Simulation summary

Formula	Symmetry	System	Functional	Remark	Result	experiment
tetragonal double perovskite Sr2CaWO6	-	-	r2SCAN	-	crystallographic density D_x 5.896 g/cc; mean NN distance 2.094 Å; a 5.769 Å; unit cell dimension c 8.381 Å; mean nearest-neighbour (NN) distance of strontium for a coordination number of 12 2.933 Å	-
BaSr2LaO4	Cm	-	PBEsol	-	incompressibility 97 GPa	-
CdHg2Zn2Se5	I-4m2	on the lattice of MgHg2Zn2Se5	GW (G0W0 from r2SCAN)	-	calculated electronic band gap 0.9 eV	-
CsNaLiF3	I4mm	-	r2SCAN	-	average volume per atom 15 A^3/atom	-
HfCoNiSi2	I-4m2	-	PBEsol	-	transverse wave speed c_T in a polycrystalline solid 3.152 km s⁻¹; θ_D from elastic constants 444.4 K	-
Cd5S2Se2Te	R3m	-	r2SCAN	-	enthalpy of formation -0.6 eV/atom	-
CaSn2	Fd-3m	-	AM05	doubtful	N(E) within ~0.2 eV of E_F 0.242 states/eV per atom	-
Be3ZnSe4	P-43m	+1.5% biaxial strain in the (110) plane	M05-2X	-	calculated lowest direct bandgap 5.609 eV	-
ZnAsInS4	Imma	-	r2SCAN	-	average volume per atom 21 A^3/atom	-
Ga5In3N6As2	P3m1	-	HSEsol	-	N(E) within ~0.4 eV of E_F 0.074 states/eV per atom	-
GaAlN2	C2/m	-	PET-OMAD-S (machine-learned potential)	-	average volume per atom 10 A^3/atom	-
galena (PbS)	Fm-3m	+1% biaxial strain in the (111) plane	PBEsol	-	average volume per atom 26 A^3/atom	unstrained PbS (Fm-3m): volume = 25.98 Å³/atom (200 K, diffraction)
Co2C	Pnnm	-	HSE06	-	average volume per atom 9 A^3/atom	volume = 9.38 Å³/atom (diffraction)
Sr4SbBiO	I4mm	with the lattice vectors of Ba4SbBiO	r2SCAN	-	calculated lowest direct bandgap 1.181 eV	-
Hg3Zn4Se7	R3	-	GAM	-	enthalpy of formation -0.3 eV/atom	-
MgHgSn2P4	I-4	-	PBEsol	-	lowest zone-center optical phonon frequency (negative if imaginary) 50.13 1/cm; orientation-averaged phonon thermal conductivity at 300 K 4.925 W/(m K); κ_ph(300 K) perpendicular to the c axis 5.207 W/(m K); lattice thermal conductivity parallel to c (300 K) 4.361 W/(m K); average κ_L at 300 K (isotopically pure) 5.049 W/(m K)	-
TaPbP	P4/nmm	-	HSE03	-	calculated electronic band gap 0.0 eV	-
NiCd3O4	Pmmm	-	AM05	-	maximum atom-resolved spin moment 1.395 μ_B	-
YZrCu2	Fm-3m	-	r2SCAN	doubtful	magnetization M 0.2 μ_B/atom	-
VCu3	P4/mmm	-	r2SCAN	-	N(E) within ~0.4 eV of E_F 0.668 states/eV per atom	-
CaTiN2	Pmmn	-	LDA	-	calculated lowest direct bandgap 0.545 eV	-
KAg2BiCl6	R-3	-	PBEsol	-	enthalpy of formation -1.0 eV/atom	-
LaAuZnGa2	I-4m2	-	r2SCAN	-	ρ_ph(300 K) in the ab plane 18.82 μΩ-cm; c-axis electron-phonon resistivity at 300 K 14.39 μΩ-cm; e-ph coupling constant 0.439; electronic mean free path at T = 300 K 8.632 nm	-
InAl2P3	Imm2	-	PBEsol	-	longest In bond length in the first coordination shell 2.545 Å	-
In3AlPAs3	R3m	ε_[1-100] = -1.5%, uniaxial	HSE06	without LO-TO splitting	top zone-centre optical mode 368 1/cm	-
Ag2Sc4BiAsSe4	C222	-	MS0	-	electron effective mass m* 1.07 m0	-
orthorhombic MgSiN2	Pna21	-	HSE06	-	calculated lowest direct bandgap 5.982 eV	MgSiN2 (Pna21): smallest direct gap = 6.35 eV (film, optical transmittance)
Ti4AgAl3	Pmmm	-	PBEsol	without LO-TO splitting	top zone-centre optical mode 319 1/cm	-
AlB2-type NbB2	-	-	HISS+SOC	-	N(E) within ~0.4 eV of E_F 0.285 states/eV per atom	-
Be2Zn3STe4	R3m	-	PBEsol	-	electron effective mass m* 0.19 m0	-
CsGaS2	C2	-	PBEsol	-	enthalpy of formation -1.1 eV/atom	-
InAl5As3P3	P3m1	-3% biaxial (0001) strain at constant perpendicular cell length	rev-vdW-DF2	-	calculated electronic band gap 0.3 eV	-